{"compound": "Mg₂Cu₄SiGeSe₈", "space_group": "Amm2, no. 38", "method": "PET-OMAD-S+D3(BJ) (machine-learned potential)", "Debye temperature (elastic) [K]": 244.9}
{"compound": "Ti3WCo2", "space_group": "P4/mmm", "method": "WC", "DOS near E_F (about ±0.4 eV) [states/eV per atom]": 0.953}
{"compound": "wurtzite-derived Zn₂PN₃", "system": "Sn replacing Zn, sublattice concentration 1/12", "method": "MACE-MPA-0+D3(BJ) (machine-learned potential)", "substitutional energy [eV]": 2.61}
{"compound": "RhTa₄Zr₄", "space_group": "I4/mmm, no. 139", "method": "GGA-PBEsol", "DOS near E_F (about ±0.4 eV) [states/eV per atom]": 1.234, "mixing enthalpy with respect to I4/mmm Zr₈Rh and I4/mmm Ta₈Rh [meV/atom]": 159.1}
{"compound": "AgNa₂AsS₄", "space_group": "Pmn2₁, no. 31", "method": "r²SCAN", "volume [Å3/atom]": 24.8}
{"compound": "Ga₂Se₂Te", "space_group": "I4₁md, no. 109", "method": "DD-PBE0", "calculated energy gap [eV]": 2.61}
{"compound": "Bi₄Au₂Ba", "space_group": "P4₂/mnm, no. 136", "system": "Mg replacing Bi, 12.5% Mg doping", "method": "rMGGAC", "DOS near E_F (about ±0.4 eV) [states/eV per atom]": 0.399}
{"compound": "Pb4S3Se", "space_group": "Pmm2", "method": "rVV10", "a-axis length [Å]": 4.296, "b lattice parameter [Å]": 8.596, "c-axis lattice parameter [Å]": 6.105}
{"compound": "AlGa₃La₃", "space_group": "P1̄, no. 2", "system": "neutral La-site vacancy (next to 7 Ga and 4 La), 28 atoms/cell", "method": "GGA-PBEsol", "DOS near E_F (about ±0.4 eV) [states/eV per atom]": 0.699}
{"compound": "Al3P2Sb", "space_group": "I-4m2", "method": "HSE", "calculated max. energy gap near E_F [eV]": 1.629, "calculated HOMO-LUMO gap [eV]": 1.629}
{"compound": "CuAg2InTiSe4", "space_group": "P-42m", "method": "WC", "m_e* [mₑ]": 0.72}
{"compound": "GeSi₅", "space_group": "Cc, no. 9", "system": "B replacing Si (site 3 of 5), sublattice concentration 1/60", "method": "GGA-PBEsol", "remark": "doubtful", "substitutional energy [eV]": 0.60}
{"compound": "CuSrAs", "system": "(112̄0) surface slab, approximately 8 Å thick, indexed in the ordered unit cell, with Bi on the outermost As sites", "method": "DFT-LDA", "DOS near E_F (about ±0.2 eV) [states/eV per atom]": 0.345}
{"compound": "Zn₂Pd₉Pt", "space_group": "P4/mmm, no. 123", "system": "neutral Pd-site vacancy (site 3 of 4), supercell size: 48 atoms, reference: pure elements", "method": "GGA-PBEsol", "formation energy E_f [eV]": 1.33}
{"compound": "PbCsCl₂Br(1 0 1) slab", "space_group": "P4/mbm, no. 127", "system": "d_slab = 9.4 Å", "method": "HSE", "ionisation energy [eV]": 6.43}
{"compound": "GaZn₈Ag₂(1 0 0) slab", "space_group": "C2/m, no. 12", "system": "d_slab = 13.4 Å", "method": "GGA-PBEsol", "surface energy per unit area [J m-2]": 1.17}
{"compound": "RbBrF₂", "space_group": "R3̄m, no. 166", "method": "DFT-LDA", "m_e* [mₑ]": 0.95}
{"compound": "Ga₅CuPd₆", "space_group": "P2/m, no. 10", "method": "r²SCAN", "minimum atomic pair distance r_min [Å]": 2.539}
{"compound": "chalcopyrite ZnSiAs₂", "space_group": "I4̄2d, no. 122", "method": "WC", "calculated energy gap [eV]": 1.04, "measured": "band gap 1.7 eV"}
{"compound": "Zn₃Ga₂RuSc₃", "space_group": "P6̄2m, no. 189", "method": "HISS", "calculated energy gap [eV]": 0.00}
{"compound": "NiCoHf₂Ge₄", "space_group": "Pm, no. 6", "method": "GGA-PBEsol", "DOS near E_F (about ±0.4 eV) [states/eV per atom]": 0.438}
{"compound": "Ga₄As₃Bi", "space_group": "C2, no. 5", "system": "Te replacing As (site 1 of 2), sublattice concentration 1/18", "method": "GGA-PBEsol", "calculated HOMO-LUMO gap [eV]": 0.000}
{"compound": "CdNa₄As₂(112̄0) slab", "space_group": "R3̄m, no. 166", "system": "d_slab = 10.2 Å", "method": "HSE", "ionisation energy [eV]": 3.94}
{"compound": "Sn₆V₆Y", "space_group": "P6/mmm, no. 191", "system": "Sb replacing Sn (6-fold site), sublattice concentration 1/18", "method": "r²SCAN", "substitutional energy [eV]": -0.30}
{"compound": "RbCsO₂Cl", "space_group": "Cm, no. 8", "method": "r²SCAN", "DOS near E_F (about ±0.2 eV) [states/eV per atom]": 1.836}
{"compound": "Os₂WMo₃Te₈", "space_group": "P1, no. 1", "method": "GGA-PBEsol", "remark": "doubtful: the gap is so narrow that the bands may be inverted", "directionally averaged hole effective mass (harmonic mean) [mₑ]": 0.567}
{"compound": "D019 Ir₃W", "system": "neutral N at an interstitial site, 24 atoms/cell", "method": "r²SCAN", "largest displacement magnitude among host-lattice atoms [Å]": 0.153}
{"compound": "Hg₂MgSTe₂", "space_group": "Cm, no. 8", "system": "neutral Hg-site vacancy (next to 2 S and 2 Te), supercell size: 36 atoms, reference: pure elements", "method": "GGA-PBEsol", "formation energy E_f [eV]": 1.51}
{"compound": "SnMgLi₂Se₂S₂", "space_group": "Pc, no. 7", "method": "GGA-PBEsol", "heat of formation [eV/atom]": -0.99}
{"compound": "PdZrSrTe₃", "space_group": "P2₁/m, no. 11", "method": "GGA-PBEsol", "bulk elastic modulus [GPa]": 51}
{"compound": "Ga₆Pd₄Ca", "space_group": "P6̄m2, no. 187", "method": "PET-OMat-S (machine-learned potential)", "C44 [GPa]": 29.85, "Poisson's ratio (Voigt–Reuss–Hill average)": 0.416, "longitudinal sound velocity v_l (polycrystalline) [km s⁻¹]": 3.911, "shear sound speed (polycrystalline) [km s⁻¹]": 1.486, "Debye temperature (elastic) [K]": 192.9}
{"compound": "Y2SiMoO8", "space_group": "C2", "system": "neutral Y vacancy (site 1 of 2), 24-atom cell", "method": "DD-RSH-CAM", "calculated HOMO-LUMO gap [eV]": 1.292, "total magnetization of the cell [μ_B]": 3, "largest single-site spin moment (m_max) [μ_B]": 0.653}